Calculated properties

Within MACE-MPA-0 (machine-learned potential), Ga₄AlP₄As [No. 44] is found to have a formation energy of -0.45 eV atom⁻¹. Sn2Si4CGe5 [Cm] (at 2 GPa) was studied in GFN1-xTB (tight binding), where its volume equals 21.2 Å3/atom. A two-dimensional structure of Bi₄Se₃Te₃ was studied in r2SCAN, where its formation energy equals -0.34 eV atom⁻¹. Sn₃SiGe₄ [No. 8] ((001) in-plane biaxial strain of -0.5%) was studied in WC, where its volume equals 27.1 Å3/atom. As measured, Al2SiO5 (P-1) has a = 7.12, b = 7.848, c = 5.574 Å (single crystal, single-crystal X-ray diffraction, on the paper's own axes) and a density of 3.63 g/cm³ (kyanite, mineral specific gravity). Within r2SCAN, kyanite (Al₂SiO₅) is found to have an a of 5.568 Å, a lattice constant b of 7.123 Å, a c of 7.851 Å, a density of 3.671 g cm⁻³, a mean nearest-neighbour distance of 1.717 Å and a minimum Al–neighbor distance d_min of 1.819 Å. ZrTi3NbN5 [I4mm] (+3% biaxial strain in the (001) plane) was studied in PW91, where its DOS within ~0.2 eV of EF equals 0.477 states/eV per atom. Experiment gives NbO2 (P42/mnm) a density of 5.9 g/cm³ (rutile type) and a = 4.84 Å (rutile). rutile NbO2 [P42/mnm] was studied in PBE, where its density equals 5.770 g cm⁻³, its mean nearest-neighbour distance equals 2.031 Å, its a equals 4.963 Å, its c equals 2.919 Å and its mean bond length between the Nb site and its 6 nearest neighbours equals 2.062 Å. Al₂AsSb [No. 160] was studied in LDA, where its lowest zone-centre optic mode frequency (negative when imaginary) equals 57.46 1/cm.